crystal  space group  system  theory  remark  result  experimental value
B₁₃C₂  R3̄m  -  DFT (r2SCAN)  -  calculated density 2.50 g/cm3; energy above the convex hull of competing phases 1219 meV/atom; cohesive energy 5.25 eV/atom; total DOS at the Fermi energy 0.15 per eV per atom  B6.5C (alloy, R-3m): density 2.44 g/cm³ (X-ray)
KLiB₂O₃F₂  R32  -  hybrid DFT (HSE06)  -  calculated minimum direct band gap 7.52 eV; calculated density 2.50 g/cm3; energy above the convex hull of competing phases 64 meV/atom  -
Li₄SnS₄  P4₂/nmc  -  DFT (PBEsol)  -  calculated density 2.50 g/cm3  Li4SnS4 (orthorhombic, Pnma): density 2.6 g/cm³ (100 K, X-ray density)
AgAsI₂F₆  P2/m  -  DFT (r2SCAN)  -  average volume per atom 21.6 A^3/atom  -
Ta₄Co₅As₅  I4̄  -  DFT (r2SCAN)  -  average volume per atom 15.8 A^3/atom  -
NbRhBe  P6̄2m  -  DFT (r2SCAN)  -  ΔH_f -0.50 eV/atom  -
ZrWSi  I4/mmm  -  DFT (PBE)  -  calculated density 9.64 g/cm3; cohesive energy 6.96 eV/atom; total DOS at the Fermi energy 0.43 per eV per atom  -
double perovskite Cs₂KScCl₆  -  -  G₀W₀@r²SCAN, before the exciton  -  calculated G0W0 band gap without excitonic effects 7.70 eV  -
GdPdAl  P-62m  -  DFT (PBE)  -  maximum local magnetic moment 6.99 μ_B; saturation magnetization 0.00 T; magnitude of the spin polarisation P at the Fermi energy 0.0 %; energy change from FM to the most stable non-FM ordering -3 meV per magnetic atom  -
α-BeSO₄  -  -  DFT (r2SCAN)  -  net magnetization 0.00 Bohr magnetons per atom  -
KMnBr3  Pnma  -  r²SCAN+U+rVV10  -  maximum local magnetic moment 4.51 μ_B; saturation magnetization 0.00 T; energy change from FM to the most stable non-FM ordering -1 meV per magnetic atom  -
K2MgPdF6  P4/mmm  -  DFT (r2SCAN)  -  ΔH_f -2.82 eV/atom  -
Pd₂As  Imm2  no spin  DFT (r2SCAN)  -  average volume per atom 16.3 A^3/atom  Pd2As (Cmc21): volume 14.98 Å³/atom (diffraction)
MnTiO₃-II  -  -  DFT (r2SCAN)  -  max. AM spin splitting 0.06 eV; E(lowest non-altermagnetic order) − E(lowest altermagnetic order) 4.7 meV per magnetic atom  -
stolzite (PbWO₄)  -  -  DFT (r2SCAN)  -  compression modulus 76 GPa  bulk modulus 66 GPa (powder, equation of state fitted to measured pressure-volume data)
Rb3YCl6  R-3c  -  hybrid DFT (HSE06)  -  average volume per atom 36.2 A^3/atom  -
SrHf(BO₃)₂  R3̄c  -  DD-r²SCANH with spin-orbit coupling  -  calculated E_g 8.84 eV  -
TlAgCd₂S₄  Pc  -  hybrid DFT (HSE06)  -  calculated E_g 1.18 eV  -
RaNiMn₂O₆  Cm  -  r²SCAN+U  the magnetic order is undecided  net magnetization 0.40 Bohr magnetons per atom  -
Co₄SiP₃  Pm  -  DFT (r2SCAN)  -  net magnetization 0.05 Bohr magnetons per atom  -
CaCoO₂  R3̄m  -  r²SCAN+U  -  net magnetization 0.00 Bohr magnetons per atom  -
BaCa₂Bi₂  P3̄m1  -  r²SCAN+rVV10  -  average volume per atom 40.1 A^3/atom  -
NbBe2  Fd-3m  -  DFT (r2SCAN)  -  ΔH_f -0.21 eV/atom  formation enthalpy -61.09 kJ/mol (298.15 K)
MgOsSi  P4/nmm  -  DFT (PBE)  -  net magnetization 0.00 Bohr magnetons per atom  -
EuSO₄  I4̄2m  -  r²SCAN+rVV10  -  net magnetization 1.17 Bohr magnetons per atom  -
La2NiTiO6  P21/c  -  DFT (PBE)  -  ΔH_f -2.83 eV/atom  -
TbSI  Pca2₁  -  DFT (PBE)  4f levels left out  calculated minimum direct band gap 2.19 eV  -
KCrO2  R3m  -  DFT (PBE)  -  average volume per atom 12.3 A^3/atom  KCrO2 (R-3m): volume 11.97 Å³/atom (diffraction)
Li₆OI₄  Im3̄m  -  r²SCAN+rVV10  -  ΔH_f -1.45 eV/atom  -
GdOs₃B  P6₃/mmc  -  DFT (r2SCAN)  -  average volume per atom 15.4 A^3/atom  -
GaCrSe₃  R3m  -  r²SCAN+rVV10  -  average volume per atom 22.5 A^3/atom  GaCrSe3 (Pnma): volume 23.41 Å³/atom (diffraction)
Ho₂CoPa₄O₁₄  P4₂/mnm  -  r²SCAN+U  4f moments left out; the magnetic order is undecided  net magnetization 0.14 Bohr magnetons per atom  -